{"formula": "tetragonal CdHgSiSe4", "sg": "I-4, no. 82", "xc": "HSE", "unit cell dimension a [Å]": 8.069, "cell length b [Å]": 11.48, "cell length c [Å]": 5.705, "density [g/cm3]": 5.839, "nearest-neighbor distance averaged over all atoms [Å]": 2.401, "mean interatomic distance between silicon and its 4 nearest neighbouring atoms [Å]": 2.289}
{"formula": "La2IrAu3Ga4", "sg": "C222", "case": "Pt substituting for Au (5-fold site), 1 in 9", "xc": "GGA-PBEsol", "unit cell dimension a [Å]": 6.146, "cell length b [Å]": 6.106, "cell length c [Å]": 10.49, "average bond length at the dopant site (5 nearest neighbors) [Å]": 2.515, "change in average atomic volume [%]": -0.570}
{"formula": "trigonal Rh2In2Sn", "sg": "P-3m1, no. 164", "xc": "r²SCAN", "unit cell dimension a [Å]": 4.458, "cell length c [Å]": 5.556, "density [g/cm3]": 9.625, "nearest-neighbor distance averaged over all atoms [Å]": 2.719, "minimum nearest-neighbour distance [Å]": 2.695}
{"formula": "trigonal Rh2Pt7", "sg": "P-31m, no. 162", "case": "Ni_Pt center (next to 6 Pt and 6 Rh), sublattice concentration 1/21", "xc": "r²SCAN", "unit cell dimension a [Å]": 4.783, "cell length c [Å]": 6.772, "average bond length at the dopant site (12 nearest neighbors) [Å]": 2.716, "change in average atomic volume [%]": -0.290}
{"formula": "monoclinic NaFeO2 (sodium ferrite)", "sg": "Pc, no. 7", "case": "Cl_O center (site 2 of 2), sublattice concentration 1/16", "xc": "HSE", "unit cell dimension a [Å]": 5.872, "cell length b [Å]": 7.113, "cell length c [Å]": 5.471, "change in average atomic volume [%]": 4.713}
{"formula": "monoclinic ordered Ge0.125Si0.875", "sg": "Cm, no. 8", "case": "Mg_Si center (site 3 of 7), doped with 3.57% magnesium", "xc": "r²SCAN", "unit cell dimension a [Å]": 12.88, "cell length b [Å]": 3.889, "cell length c [Å]": 6.737, "average bond length at the dopant site (4 nearest neighbors) [Å]": 2.562, "change in average atomic volume [%]": 1.819}
{"formula": "Ba4Au3", "sg": "C2/m", "xc": "r²SCAN", "unit cell dimension a [Å]": 17.23, "cell length b [Å]": 4.778, "cell length c [Å]": 8.173, "density [g/cm3]": 6.385, "nearest-neighbor distance averaged over all atoms [Å]": 3.293, "interaxial angle β in the conventional cell [deg]": 118.2}
{"formula": "CrRuIr6", "sg": "P4/mmm", "case": "Ag substituting for Ir (site 1 of 2), 1 in 24", "xc": "r²SCAN", "unit cell dimension a [Å]": 5.413, "cell length c [Å]": 3.830, "average bond length at the dopant site (12 nearest neighbors) [Å]": 2.751, "change in average atomic volume [%]": 0.639}
{"formula": "chalcopyrite silver indium sulfide", "case": "Cu_Ag center, sublattice concentration 1/8", "xc": "r²SCAN", "unit cell dimension a [Å]": 5.834, "cell length c [Å]": 11.36, "average bond length at the dopant site (4 nearest neighbors) [Å]": 2.347, "change in average atomic volume [%]": -1.896}
{"formula": "hexagonal nickel nitride", "case": "Al_Ni center, sublattice concentration 1/18", "xc": "r²SCAN", "unit cell dimension a [Å]": 4.598, "cell length c [Å]": 4.248, "average bond length at the dopant site (2 nearest neighbors) [Å]": 1.983, "change in average atomic volume [%]": 1.295}
{"formula": "tetragonal ordered SrZr0.5Ti0.5O3", "sg": "I4/m, no. 87", "xc": "r²SCAN", "unit cell dimension a [Å]": 5.651, "cell length c [Å]": 8.113}
{"formula": "trigonal BaZrAs2O8", "sg": "P-3, no. 147", "case": "Bi_As center, sublattice concentration 1/6", "xc": "r²SCAN", "unit cell dimension a [Å]": 5.440, "cell length c [Å]": 7.642, "average bond length at the dopant site (4 nearest neighbors) [Å]": 1.987, "change in average atomic volume [%]": 4.117}
{"formula": "monoclinic ordered HfS0.5Se1.25Te0.25", "sg": "Pm, no. 6", "xc": "r²SCAN+D3(BJ)", "unit cell dimension a [Å]": 6.479, "cell length b [Å]": 3.751, "cell length c [Å]": 12.60}
{"formula": "Al7P2AsSb4", "sg": "R3m", "case": "Sn substituting for Sb (site 1 of 4), 1 in 16", "xc": "r²SCAN", "unit cell dimension a [Å]": 4.165, "cell length c [Å]": 72.10, "average bond length at the dopant site (4 nearest neighbors) [Å]": 2.626, "change in average atomic volume [%]": -0.048}
{"formula": "hexagonal Co3Cu", "sg": "P-6m2, no. 187", "case": "Pd_Cu center, doped with 12.5% palladium", "xc": "r²SCAN", "unit cell dimension a [Å]": 2.484, "cell length c [Å]": 16.53, "average bond length at the dopant site (12 nearest neighbors) [Å]": 2.544, "change in average atomic volume [%]": 1.010}
{"formula": "Au2CuSn4", "sg": "C2/m", "xc": "r²SCAN", "unit cell dimension a [Å]": 12.77, "cell length b [Å]": 4.190, "cell length c [Å]": 7.064, "density [g/cm3]": 9.827, "nearest-neighbor distance averaged over all atoms [Å]": 2.699, "interaxial angle β in the conventional cell [deg]": 123.5}
{"formula": "Ti2Rh6B", "sg": "Fm-3m", "xc": "r²SCAN", "unit cell dimension a [Å]": 7.835, "density [g/cm3]": 9.997, "nearest-neighbor distance averaged over all atoms [Å]": 2.189, "minimum nearest-neighbour distance [Å]": 2.023, "measured": "a = 7.819 Å (single crystal, single-crystal structure refinement)"}
{"formula": "CuBSSe", "sg": "I212121", "case": "Al substituting for B, 1 in 10", "xc": "r²SCAN", "unit cell dimension a [Å]": 5.070, "cell length b [Å]": 5.250, "cell length c [Å]": 9.520, "average bond length at the dopant site (4 nearest neighbors) [Å]": 2.288, "change in average atomic volume [%]": 2.793}
{"formula": "BaMgCu2Si2", "sg": "P-3m1", "case": "Zn substituting for Cu, 25% Zn", "xc": "r²SCAN", "unit cell dimension a [Å]": 4.199, "cell length c [Å]": 7.836, "average bond length at the dopant site (7 nearest neighbors) [Å]": 2.670, "change in average atomic volume [%]": 2.080}
{"formula": "LaAsO4", "sg": "I41/a", "case": "P substituting for As, 1 in 10", "xc": "HSE", "unit cell dimension a [Å]": 5.164, "cell length c [Å]": 11.88, "average bond length at the dopant site (4 nearest neighbors) [Å]": 1.552, "change in average atomic volume [%]": -0.629}
{"formula": "monoclinic SrScAgTe3", "sg": "P21/m, no. 11", "case": "Mg_Ag center, sublattice concentration 1/4", "xc": "r²SCAN", "unit cell dimension a [Å]": 8.771, "cell length b [Å]": 4.338, "cell length c [Å]": 9.876, "average bond length at the dopant site (6 nearest neighbors) [Å]": 2.845, "change in average atomic volume [%]": 1.049}
{"formula": "hexagonal Nb3S4", "sg": "P63/m, no. 176", "xc": "r²SCAN", "unit cell dimension a [Å]": 9.629, "cell length c [Å]": 3.396, "measured": "a = 9.581, c = 3.375 Å (hexagonal)"}
{"formula": "tetragonal HfNiSi2", "sg": "P4/nmm, no. 129", "xc": "r²SCAN", "unit cell dimension a [Å]": 3.670, "cell length c [Å]": 8.767, "density [g/cm3]": 8.251, "nearest-neighbor distance averaged over all atoms [Å]": 2.480, "minimum nearest-neighbour distance [Å]": 2.287}
{"formula": "Tl3Cu3Ta2S8", "sg": "P1", "xc": "r²SCAN", "unit cell dimension a [Å]": 5.541, "cell length b [Å]": 7.392, "cell length c [Å]": 10.26}